Compound; Space group; Case; Functional; Remark; Result; experimental value
Pb3Sn5Si2; Imm2; (010) in-plane biaxial strain of -4.5%, no out-of-plane cell relaxation; DFT-r2SCAN; -; "mean NN distance 2.669 Å; minimum distance from Si to its nearest neighbors 2.580 Å; d_max from Si to its first coordination shell 2.651 Å"; -
Bi2Ge2O7; Fd-3m; under uniaxial strain of +2.4% in the [001] direction, other dimensions fixed; DFT-HSE06; -; calculated energy band gap 3.63 eV; -
TaLuO4; I4_1/a; at a pressure of 20 GPa; HSE06+BSE; doubtful; "binding energy of the first direct exciton 0.615 eV; lowest optically allowed excitonic transition energy 5.609 eV; n(589 nm) with excitonic effects 2.239"; -
urea (CH4N2O); P-421m; at 6 GPa; rVV10; without LO-TO splitting; maximum zone-center phonon frequency (no LO-TO splitting) 3477 cm^-1; CH4N2O (P-421m): highest zone-centre phonon = 3453 cm⁻¹ (film, FTIR transmission)
WVS3Se; P3m1; -; r2SCAN+D3(BJ); -; bulk elastic modulus 55 GPa; -
ZnAg2GeSe2Te2; C2; in the Ag2ZnSiSe2Te2 lattice; DFT-r2SCAN; -; "mean NN distance 2.512 Å; mean Ge-site bond distance (CN = 4) 2.500 Å"; -
SnAlRu3Y; P6_3/mmc; -; r2SCAN+D3(BJ)-ATM; -; electronic density of states near the Fermi level (within about 0.4 eV) 1.036 states/eV per atom; -
InRu4Zr5; P4/mmm; -2.4% [100] uniaxial strain; DFT-r2SCAN; doubtful; "electronic density of states near the Fermi level (within about 0.2 eV) 0.430 states/eV per atom; E(ε) − E(0) 8.937 meV atom⁻¹"; -
RhK2CsO2; I4/mmm; under biaxial strain of +1% in the (001) plane; SCAN+rVV10; -; total magnetic moment per atom 0.33 μB per atom; -
AuCaO2; Cmmm; -; DFT (LDA); doubtful: it includes the strain energy of another functional's geometry; E_f -1.73 eV atom⁻¹; -
WK4O5; I4; under biaxial strain of -1% in the (110) plane; DFT-HSE06; -; "cell parameter along the c axis 5.521 Å; crystal density 3.891 g cm⁻³; mean NN distance 2.158 Å; minimum distance from W to its nearest neighbors 1.790 Å; d_max from W to its first coordination shell 1.901 Å; strain perpendicular to the (110) plane 1.219 %"; -
Zn2Ir2TiHfMg2; P-4m2; -; r2SCAN+SOC; -; electronic density of states near the Fermi level (within about 0.2 eV) 0.614 states/eV per atom; -
Zr6HfN7; R-3m; at a pressure of 3 GPa; DFT-PBEsol; -; electronic density of states near the Fermi level (within about 0.4 eV) 0.321 states/eV per atom; -
CoNi2Si3; P4/mmm; -; SevenNet-0 (machine-learned potential); doubtful: it relaxed to a cell whose proportions differ from the given one's by over 8%; E_f -0.37 eV atom⁻¹; -
C10H6S2; P-1; -; HSE06+D3; -; calculated Eg^dir 3.367 eV; -
Ni2PtSc3; P4/mmm; -; DFT (LDA); -; E_f -0.76 eV atom⁻¹; -
BiSnS; C2/m; at a pressure of 6 GPa; r2SCAN+rVV10; -; average volume per atom 26.3 Å3/atom; -
Ta4Nb2Zr2SiGe3; I4mm; +0.8% [001] uniaxial strain; DFT-r2SCAN; -; average strain perpendicular to the loading direction -0.165 %; -
CsCl-type AlFe; -; applied [001]–[110] shear of +3%; r2SCAN+SOC; -; calculated energy band gap 0.00 eV; unstrained AlFe (Pm-3m): band gap = 0 eV (metallic, no gap)
AgLaBaSe3; P2_1/m; -; vdW-DF2; -; calculated energy band gap 1.24 eV; -
Ti2MgC; R-3m; applied [11-20]–[0001] shear of +1.8%; DFT-r2SCAN; -; "mean NN distance 2.355 Å; minimum distance from Mg to its nearest neighbors 3.091 Å; d_max from Mg to its first coordination shell 3.175 Å"; -
AgP2VS6; P2/c; -; MACE-MPA-0 (machine-learned potential); doubtful: it includes the strain energy of another functional's geometry; E_f -0.36 eV atom⁻¹; -
Zn2HgCdS4; Ama2; -; Stillinger-Weber (force field); -; bulk elastic modulus 77 GPa; -
Al2Ru2Co; Imm2; -; PBEsol+DMFT; -; "largest local d moment surviving at long times in the paramagnet 0.251 Bohr magnetons; maximum instantaneous local moment of a d shell 1.548 Bohr magnetons; effective mass enhancement 1.321"; -
Ti3Co3NiPtAl2; Cm; -3.6% uniaxial strain along [010], other dimensions held; DFT-r2SCAN; -; "electronic density of states near the Fermi level (within about 0.2 eV) 0.626 states/eV per atom; spin polarisation in the vicinity of the Fermi level 8.22 %; maximum local spin moment 1.424 Bohr magnetons; E(ε) − E(0) 15.71 meV atom⁻¹; σ_uniaxial (tensile > 0) -10.26 GPa"; -
AuNaO2; Cmcm; +2% [010] uniaxial strain; DFT-r2SCAN; -; electron effective mass m* 0.76 m0; -
AuKC2N2; R-3m; -; PET-OMAD-S (machine-learned potential); -; bulk elastic modulus 14 GPa; -
InCa2; Cmcm; -; TASK; doubtful: the cell's symmetry or starting geometry may have kept it from a lower structure; electronic density of states near the Fermi level (within about 0.2 eV) 0.613 states/eV per atom; -
Xe; Im-3m; at a pressure of 4 GPa; HISS; doubtful: it includes the strain energy of another functional's geometry; H − H_fcc 24.46 meV atom⁻¹; -
Pt7Ir2; P-31m; -; DFT-PBEsol; -; average volume per atom 14.8 Å3/atom; -
PoBiBr; P3m1; +3% [11-20] uniaxial strain; r2SCAN+D3(BJ); -; "harmonic average of the effective mass of holes over crystal directions 0.920 m0; median optical excitation energy 3.292 eV; E(ε) − E(0) 3.650 meV atom⁻¹; σ_uniaxial (tensile > 0) 1.094 GPa"; -
Ru3Ti5; P4/mmm; -; optB88-vdW; -; electronic density of states near the Fermi level (within about 0.2 eV) 0.710 states/eV per atom; -